calomel (ClHg) / r2SCAN+rVV10 / mean atomic volume: 26.8 Å3/atom; vs measured: volume = 27.35 Å³/atom (diffraction)
Ca3MoO6 (P21/c) / DFT (r2SCAN) / mean atomic volume: 12.8 Å3/atom
BaBr4Cs2 (#81) / r2SCAN+rVV10 / mean atomic volume: 38.6 Å3/atom
Ni5O12Te2 (#146) / r2SCAN+U / mean atomic volume: 10.5 Å3/atom
A15 Nb3Si (#223) / DFT-PBE / mean atomic volume: 16.7 Å3/atom; vs measured: Nb3Si (Pm-3m): volume = 18.79 Å³/atom (diffraction)
Ca2NiSn2 (C2/m) / DFT (r2SCAN) / mean atomic volume: 24.6 Å3/atom
Cs3TaTe4 (#114) / DFT (r2SCAN) / mean atomic volume: 49.6 Å3/atom
NaPZn (#129) / r2SCANh / mean atomic volume: 18.6 Å3/atom